DFT results

- InGaSe2, sheet, two layers, turned 180°, Se over a hollow: HSE06 calculated band-gap energy 1.72 eV
- Bi2AlRuO6 (space group R3), 1/1 superlattice: HSE06 calculated band-gap energy 0.00 eV
- TiSnS2Se2 (space group P3m1): rev-vdW-DF2 calculated band-gap energy 0.00 eV
- WMoSe4 (space group P-6m2): PBE calculated band-gap energy 0.78 eV; vs measured: Mo0.5W0.5Se2 (monolayer, P63/mmc): optical gap 1.57 eV (monolayer, 300 K, photoluminescence)
- ZrCl4 (space group P2/c): HSE06@PBE calculated band-gap energy 5.17 eV
- ordered GaTe0.5Se0.5, sheet, bilayer, 0° twist, Te atop Ga: HSE06 calculated band-gap energy 1.69 eV
- Ni4PtGeSi2 (space group Pmm2), 1/1 superlattice: r2SCAN calculated band-gap energy 0.00 eV
- cubic perovskite CsHgF3: LDA (VWN) calculated band-gap energy 0.44 eV
- ordered Cd0.75Hg0.25Se0.25S0.25Te0.5 (space group P3m1), 2/2 superlattice: LDA calculated band-gap energy 0.00 eV
- SnP (space group P-3m1): LDA calculated band-gap energy 0.00 eV
- Al2LaYO6 (space group R32), 1 + 1 superlattice: WC calculated band-gap energy 4.52 eV
- TiMoSeS (space group P3m1): r2SCAN calculated band-gap energy 0.00 eV
- MoSSe (space group P63mc): HSE06@PBE calculated band-gap energy 1.12 eV; vs measured: MoSSe (P3m1): optical gap 1.68 eV (film, 1 layer, photoluminescence)
- ordered Ba0.5Sr0.5TiO3 (space group P4/mmm), 1/1 superlattice: GW (G0W0 from PBE) calculated band-gap energy 3.16 eV; vs measured: Ba0.5Sr0.5TiO3 (alloy, Pm-3m): optical gap 3.05 eV (film, spin-coated at 5500 rpm on Si, annealed at 850 C, Tauc plot from reflectance)
- ordered CoGe0.5Si0.5 (space group P21/m): SCAN calculated band-gap energy 0.00 eV
- MoSe2, sheet, bilayer, 0° twist, Se atop Se: HSE06@PBE calculated band-gap energy 1.91 eV